ZrCuBr₆ (space group C2), neutral vacant Zr site, 32-atom supercell
functional: HSE06+D3(BJ)
calculated widest DOS gap near the Fermi level EF: 1.362 eV
total spin moment per cell: 2 Bohr magnetons
maximum local spin moment: 0.544 Bohr magnetons

Al₃Ga₂PAs₄ (space group Imm2)
functional: r2SCAN
ΔEf: -0.57 eV/atom

InGeTe₃ (space group P3̄1m)
functional: optB88-vdW
calculated E_LUMO − E_HOMO: 0.169 eV

ZnCd₄S₅ (space group I4̄)
functional: PBEsol
elastic stiffness constant C13: 56.80 GPa
elastic stiffness constant C33: 79.99 GPa
elastic stiffness constant C44: 29.34 GPa
ν (Hill average): 0.359

CsP₂H₃O₆ (space group P1̄), neutral vacant O site (site 2 of 6), 24-atom supercell
functional: WC
calculated widest DOS gap near the Fermi level EF: 5.133 eV
calculated E_LUMO − E_HOMO: 5.133 eV

Co₂CaB₂N (space group I4/mmm), Se substitutional on N, on 1 of 5 sublattice sites
functional: AM05
mean density of states in a window of roughly ±0.4 eV centred on EF: 0.743 states/eV per atom
spin polarization near EF: -3.69 %
total spin moment per cell: 0.306 Bohr magnetons
maximum local spin moment: 0.075 Bohr magnetons

SnSrF₆ (space group Fm3̄m)
functional: r2SCAN
average volume per atom: 21.0 Å³ per atom

PbCd3S4 (space group Cm), Cl substituting for S (next to 3 Cd), 1 in 16
functional: PBEsol
substitutional energy: 0.22 eV

Ga₂Ge₂O₇(010) surface (space group P2₁/c), film thickness 14.6 Å
functional: HSE06
CBM depth below vacuum: 5.04 eV

NaPbIrH6 (space group F-43m), (110) surface, 7.8 Å film
functional: HSE06
CBM depth below vacuum: 2.55 eV

Hf₃N₄(101̄1) surface (space group R3̄m), film thickness 14.6 Å
functional: HSE06
calculated Eg^dir: 2.604 eV
observed: bulk Hf3N4 (I-43d): band gap = 1.8 eV (at an unstated temperature, by x-ray absorption and emission)

monoclinic SnCsCl₃(001) surface, film thickness 23.0 Å
functional: r2SCAN
E_vac − E_VBM: 5.98 eV
observed: SnCsCl3 (Pm-3m): ionisation energy = 6.44 eV (film, UPS aligned with DFT DOS)

In5Al2As7 (space group I-4m2), Cd substituting for In (site 3 of 3), 1 in 10
functional: r²SCAN+D3(BJ)
remark: doubtful: it includes the strain energy of another functional's geometry
substitutional energy: 1.13 eV

CuAu₃Pd₂ (space group C2/m), neutral Au-on-Cu antisite, 36-atom supercell
functional: r2SCAN
mean radial displacement of the defect's first coordination shell (positive outward): 0.048 angstrom
largest host-atom relaxation distance: 0.095 angstrom

Li₃K₂Br₅ (space group C2/m), neutral vacant Br site (site 2 of 3), 30-atom supercell
functional: HSE06
calculated widest DOS gap near the Fermi level EF: 3.874 eV
calculated E_LUMO − E_HOMO: 1.044 eV
total spin moment per cell: 1 Bohr magnetons
maximum local spin moment: 0.058 Bohr magnetons

Au₁₆PtPd₃U₄ (space group P4̄3m)
functional: SevenNet-0 (machine-learned potential)
ΔEf: -0.13 eV/atom

CoPd3 (space group I4/mmm)
functional: r2SCAN
mean density of states in a window of roughly ±0.4 eV centred on EF: 0.959 states/eV per atom
spin polarization near EF: -46.10 %
maximum local spin moment: 2.339 Bohr magnetons
observed: CoPd3 (alloy, Fm-3m): ordered moment = 2 μB (for Co, neutron diffuse scattering)

Au₄SrBa (space group P6/mmm)
functional: HSE06
mean density of states in a window of roughly ±0.4 eV centred on EF: 0.288 states/eV per atom

PdPt₂Co₅ (space group I4/mmm), Fe substitutional on Co (next to 6 Co, 2 Pd and 4 Pt), on 1 of 20 sublattice sites
functional: r²SCAN+rVV10
remark: doubtful: the cells may differ in a second way, such as a distortion that only some of them made, so their differences needn't come from the stated change
total spin moment per cell: 45.78 Bohr magnetons

L10 IrV, Zn substitutional on Ir, on 1 of 16 sublattice sites
functional: r²SCAN+rVV10
mean density of states in a window of roughly ±0.4 eV centred on EF: 0.892 states/eV per atom

AuSrP(100) surface (space group Cmc2₁), film thickness 12.0 Å
functional: PBEsol
CBM depth below vacuum: 3.78 eV

SrNi2Si (space group Pmmn), (100) surface, 4.0 Å film
functional: HSE12s
mean density of states in a window of roughly ±0.2 eV centred on EF: 0.217 states/eV per atom

SnIn₆Au₂ (space group P3̄m1), neutral vacant Au site, 36-atom supercell
functional: BEEF-vdW
mean density of states in a window of roughly ±0.4 eV centred on EF: 0.377 states/eV per atom

FeMnGe(100) surface (space group Pnma), film thickness 12.8 Å
functional: vdW-DF-cx
E_vac − EF: 3.46 eV